Calculations on Ir2 Ta1 V1 (P4/mmm) (P4/mmm order with 100% unlike pairs) with DFT (PBEsol) yield a volume of 14.6 Å³ per atom.
Calculations on Cu1 Ti3 (Pm-3m) (-0.5% biaxial strain in the (110) plane) with DFT (PBEsol) yield a volume of 15.0 Å³ per atom. When unstrained Cu1 Ti3 (P4/mmm) is measured, the volume is 15.53 Å³/atom (diffraction).
Calculations on C4 Hf5 O1 (R-3m) with HSE12s yield a volume of 12.4 Å³ per atom.
With MACE-MPA-0 (machine-learned potential), we obtain for As1 In2 Sb1 (Aem2) a volume of 32.8 Å³ per atom.
With DFT (r2SCAN), we obtain for C3 Nb2 Ta2 (C2/m) a volume of 12.5 Å³ per atom.
With PET-OMat-S (machine-learned potential), we obtain for CoAg2Cu2 (I4/mmm) (-1% biaxial strain in the (001) plane) a volume of 14.0 Å³ per atom.
With DFT (r2SCAN), we obtain for Fe3Ni5 (R-3m) (-0.8% biaxial strain in the (0001) plane) a volume of 10.9 Å³ per atom.
Calculations on Ba2BiI (P4/mmm) with WC yield a volume of 42.5 Å³ per atom.
Calculations on C6H4Br2S (P21/c) with rVV10 yield a volume of 14.0 Å³ per atom. Measurements on it find a volume of 14.62 Å³/atom (173 K, diffraction).
Calculations on Pb7 S5 Se2 (R-3m) (at 2 GPa) with DFT (r2SCAN) yield a volume of 26.5 Å³ per atom.
Calculations on Ta4FeZn (P4/mmm) with hybrid DFT (HSE06) yield a volume of 16.2 Å³ per atom.
Calculations on CoZnAl2 (Cmcm) with MACE-MPA-0 (machine-learned potential) yield a volume of 13.8 Å³ per atom.
Calculations on S1 Se3 Ti1 W1 (C2/m) (at 1 GPa) with r2SCAN+D3(BJ) yield a volume of 20.2 Å³ per atom.
With rVV10, we obtain for C10H5ClSe3 (P-1) a volume of 13.9 Å³ per atom.
With DFT (PBEsol), we obtain for Al4 B1 In1 N12 Sc6 (Cm) a volume of 12.2 Å³ per atom.
Calculations on WTi2Al3 (Amm2) (+2.4% uniaxial strain along [001]) with DFT (PBEsol) yield a volume of 15.5 Å³ per atom.
With DFT (PBEsol), we obtain for Ga1 In1 N4 Sc2 (Imm2) a volume of 13.8 Å³ per atom.
Calculations on Ge1 Sn3 Te4 (P2/c) with SCAN+rVV10 yield a volume of 30.2 Å³ per atom.
Calculations on Ag7 Cu2 (P-31m) (at 6 GPa) with EAM (force field) yield a volume of 15.3 Å³ per atom.
With DFT (r2SCAN), we obtain for S4 Sc3 (C2/m) a volume of 20.2 Å³ per atom.
Calculations on Ag1 Ca1 Cl6 (R-3m) with DFT (PBEsol) yield a volume of 26.8 Å³ per atom.
With DFT (r2SCAN), we obtain for tin telluride (Pm-3m) (at 2 GPa) a volume of 28.1 Å³ per atom. Experimentally, SnTe (Fm-3m) at ambient pressure has a volume of 31.55 Å³/atom (diffraction).
With DFT (PBEsol), we obtain for Fe3 Mn1 Pt1 (I4mm) a volume of 12.2 Å³ per atom.
With rVV10, we obtain for carbon dioxide (R-3c) (at 1 GPa) a volume of 12.9 Å³ per atom. Measurements on CO2 (Pa-3) at ambient pressure find a volume of 14.82 Å³/atom (150 K, diffraction).
With r2SCAN+D3(BJ), we obtain for H2 Hf1 Te2 (C2/m) (remark: doubtful) a volume of 25.0 Å³ per atom.
Calculations on Sn3Zn3Se4Te2 (P3m1) with DFT (r2SCAN) yield a volume of 32.1 Å³ per atom.
With hybrid DFT (HSE06), we obtain for Ni5 P1 Tl1 (P4/mmm) a volume of 12.4 Å³ per atom.
With r2SCAN+rVV10, we obtain for Pt1 Yb1 (Pm-3m) (+1.2% biaxial strain in the (111) plane) a volume of 19.3 Å³ per atom. Experiment gives unstrained Pt1 Yb1 (Pnma) a volume of 20.63 Å³/atom (diffraction).
Calculations on O17 Ti9 (P-1) (+2% biaxial strain in the (010) plane) with hybrid DFT (HSE06) yield a volume of 10.7 Å³ per atom. Measurements on unstrained O17 Ti9 (P-1) find a volume of 10.45 Å³/atom (diffraction).
Calculations on Ag3 In1 Pd3 Sb1 (Imm2) (+1.2% biaxial strain in the (010) plane) with hybrid DFT (HSE06) yield a volume of 17.9 Å³ per atom.
Calculations on cesium hydride (Pm-3m) (+3% biaxial strain in the (111) plane) with DFT-LDA yield a volume of 25.0 Å³ per atom. When unstrained CsH (Fm-3m) is measured, the volume is 32.40 Å³/atom (diffraction).
Calculations on RuRh4Ni5 (P3m1) with DFT (r2SCAN) (remark: doubtful) yield a volume of 12.4 Å³ per atom.